crystal  space group  case  measured  method  remark  result
K2Te  Fm-3m  -2% biaxial strain in the (001) plane  -  DFT-LDA  doubtful  hole mass (harmonic mean over directions) 4.788 m_e
C15 HfW2  -  -  a = 7.582 Å (diffraction), density = 17.03 g/cm³ (Cu2Mg type)  GGA-PBEsol  -  lattice constant a 7.542 Å; density 16.91 g/cm³; mean distance to the nearest neighbour 2.820 Å
InN  -  -  band gap = 0.7 eV (wurtzite, 298 K, approximate)  HSE  -  theoretical band gap 0.73 eV
Al  R-3m  -  -  GGA-PBEsol  -  lowest optical phonon at the zone centre (negative if imaginary) -54.24 cm⁻¹
zircon LuVO4  -  -  bulk modulus = 147 GPa (powder, high-pressure X-ray diffraction in methanol-ethanol)  PET-OMAD-S (machine-learned potential)  -  bulk modulus 111 GPa
ScInGaN3  P3m1  -  -  r²SCAN  -  volume 11.1 Å³ per atom
zinc-blende AlP  -  P = 1.5 GPa  -  GGA-PBEsol  -  shear modulus (Hill average) 45.91 GPa; Young's modulus (Hill average) 118.2 GPa; elastic constant C11 133.4 GPa; elastic constant C12 72.47 GPa; elastic constant C44 60.43 GPa
Si  -  P = 2 GPa  Si (Fd-3m) at ambient pressure: shear modulus = 64.1 GPa, Young's modulus = 161 GPa (polycrystal), C11 = 165.8 GPa (single crystal, 300 K), Poisson's ratio = 0.28 (298 K); Si (cubic, Fd-3m) at ambient pressure: C44 = 79.6 GPa (single crystal, 298 K); Si (diamond cubic, Fd-3m) at ambient pressure: C12 = 63.9 GPa (single crystal, 300 K, picosecond acoustics phonon imaging)  PET-OMAD-S (machine-learned potential)  -  shear modulus (Hill average) 50.85 GPa; Young's modulus (Hill average) 129.7 GPa; elastic constant C11 145.6 GPa; elastic constant C12 71.74 GPa; elastic constant C44 63.04 GPa; Poisson's ratio (Hill average) 0.276
LaNi2B2C  I4/mmm  -  -  r²SCAN  -  density of states within about 0.2 eV of the Fermi level 0.355 states/eV per atom
2H-SnS2  -  -  -  PBE+rVV10L  doubtful  hole mass (harmonic mean over directions) 1.535 m_e
MgMoN2  P63/mmc  (0001)-plane biaxial strain: -1%  unstrained MgMoN2 (P63/mmc): a = 2.911, c = 10.55 Å (298 K, diffraction)  GGA-PBEsol  -  lattice constant a 2.870 Å; lattice constant c 10.54 Å; density 6.547 g/cm³; mean distance to the nearest neighbour 2.108 Å; shortest distance from Mo to its first shell of neighbours 2.098 Å; longest distance from Mo to its first shell of neighbours 2.098 Å
AlCu  P4/mmm  -  -  GGA-PBEsol  -  density of states within about 0.2 eV of the Fermi level 0.297 states/eV per atom; Drude plasma energy (mean over directions) 7.870 eV; Drude plasma energy (in the basal plane) 7.357 eV; Drude plasma energy (along c) 8.806 eV; resistivity times mean free path, ρλ (mean over directions) 8.580 10⁻¹⁶ Ω m²; resistivity times mean free path, ρλ (in the basal plane) 9.705 10⁻¹⁶ Ω m²
rhombohedral BaTiO3  R3m  -1.5% uniaxial strain along [0001]  -  GGA-PBEsol  -  mean transverse strain 0.208 %
Ca3BN3  P4/mmm  -3.6% equibiaxial strain in (001), other strain components zero  -  HSE06@PBE  -  theoretical band gap 1.64 eV
NiAs-type ScTe  -  -  -  r²SCAN  -  elastic constant C13 61.14 GPa; elastic constant C33 110.5 GPa; elastic constant C44 62.66 GPa; Poisson's ratio (Hill average) 0.270; longitudinal speed of sound in a polycrystal 4.534 km/s; transverse speed of sound in a polycrystal 2.546 km/s
CuAu-ordered GaP0.5As0.5  -  +2.25% equibiaxial strain in (001), other strain components zero  unstrained GaP0.5As0.5 (alloy, F-43m): band gap = 2.05 eV  PBE0@PBE  -  theoretical band gap 2.14 eV
fluorite-type CoSi2  Fm-3m  uniaxially strained by +1.5% along [001], zero transverse strain  -  r²SCAN  -  theoretical band gap 0.00 eV
NaPb  P4/mmm  -  NaPb (I41/acd): volume = 31.04 Å³/atom (diffraction)  rev-vdW-DF2  -  volume 29.3 Å³ per atom
Ti2RuAl  P4/mmm  -  -  r²SCAN  -  energy of formation -0.56 eV per atom
ordered Ga0.5Al0.5Sb  R-3m  -  -  GGA-PBEsol  without LO-TO splitting  top optical phonon 214 cm⁻¹
InBNP  P3m1  -  -  PET-OMAD-S (machine-learned potential)  -  lowest optical phonon at the zone centre (negative if imaginary) 121.0 cm⁻¹
LaYO3  P3m1  -  -  GGA-PBE  -  volume 15.3 Å³ per atom
InB3P4  P-43m  -  -  PET-OMAD-S (machine-learned potential)  -  volume 14.6 Å³ per atom
ordered Sc0.5Al0.5N  R3m  +0.5% strain applied along the [1-100] axis  -  GGA-PBE  doubtful  hole mass (harmonic mean over directions) 2.231 m_e
NbW3  Fm-3m  -  -  GGA-PBEsol  -  density 16.70 g/cm³; mean distance to the nearest neighbour 2.751 Å; lattice constant a 6.352 Å; mean distance from Nb to its 8 nearest neighbours 2.751 Å; mean distance from W to its 8 nearest neighbours 2.751 Å
wurtzite AlN  P63mc  -  transverse speed of sound = 6.27 km/s (typical polycrystalline ceramic, density 3.23 g/cm3), Debye temperature = 966 K (single crystal, from elastic constants, average of measured single-crystal elastic constants)  GGA-PBEsol  -  transverse speed of sound in a polycrystal 6.068 km/s; elastic Debye temperature 917.3 K
LuBi2O4Br  P4/mmm  -  volume = 16.82 Å³/atom (diffraction)  DFT-LDA  -  volume 16.1 Å³ per atom
Cs2GeCl6  Fm-3m  -  -  GGA-PBEsol  -  lowest optical phonon at the zone centre (negative if imaginary) 50.01 cm⁻¹
BeWO4  F-43m  -  -  GGA-PBEsol  without LO-TO splitting  top optical phonon 1084 cm⁻¹
GaAl2As2Sb  I-4m2  -  -  r²SCAN  -  volume 25.0 Å³ per atom
NaCl-type CaS  -  P = 2 GPa  CaS (Fm-3m) at ambient pressure: band gap = 4.4 eV  GGA-PBE  -  theoretical band gap 2.20 eV
ZrTi2TaN4  P4mm  -  -  revPBE  -  density of states within about 0.2 eV of the Fermi level 0.419 states/eV per atom